Pb5SSe2Te2 in C2/m / r²SCAN / energy of formation -0.6 eV/atom
full-Heusler TiCo2Si / PBEsol / energy of formation -0.7 eV/atom; vs measured: formation enthalpy -245.6 kJ/mol, or -0.6364 eV/atom (powder, 298 K, high-temperature direct synthesis calorimetry)
InGeS3 in No. 12 / rVV10 / energy of formation -0.5 eV/atom
Fe6Ga4Si3Ge5 in No. 38 / LDA (remark: doubtful: it includes the strain energy of another functional's geometry) / energy of formation -0.3 eV/atom
titanium triselenide (TiSe3) in No. 11 / r2SCAN+rVV10 (remark: doubtful: it includes the strain energy of another functional's geometry) / energy of formation -1.0 eV/atom
Ca2CdAsSb in No. 36 / PET-MAD-S 1.6 (machine-learned potential) / energy of formation -1.0 eV/atom
MgCo4Sn6 in No. 121 / N12 (remark: doubtful: it includes the strain energy of another functional's geometry) / energy of formation -0.3 eV/atom
TbTi2Ga4 in No. 139 / PBEsol / energy of formation -0.6 eV/atom
silver aluminium diselenide (AgAlSe2) in No. 166 / PBEsol / energy of formation -0.5 eV/atom
calcium zinc oxysulfide (CaZnOS) in No. 186 / LDA (remark: doubtful: it includes the strain energy of another functional's geometry) / energy of formation -2.1 eV/atom
Ta4WRu in No. 123 / HSE06 (remark: doubtful: it includes the strain energy of another functional's geometry) / energy of formation -0.3 eV/atom
GaMoO4F in No. 129 / PBEsol / energy of formation -2.1 eV/atom
Pb4SSe3 in No. 12 / r2SCAN-L (remark: doubtful: it includes the strain energy of another functional's geometry) / energy of formation -0.7 eV/atom
Y2Co3Rh in No. 166 / MACE-MPA-0 (machine-learned potential) (remark: not the ground state) / energy of formation -0.3 eV/atom
Hf3Se2 in No. 139 / optB88-vdW / energy of formation -1.0 eV/atom
Ta2Mo3Fe in R-3m / PBEsol / energy of formation 0.0 eV/atom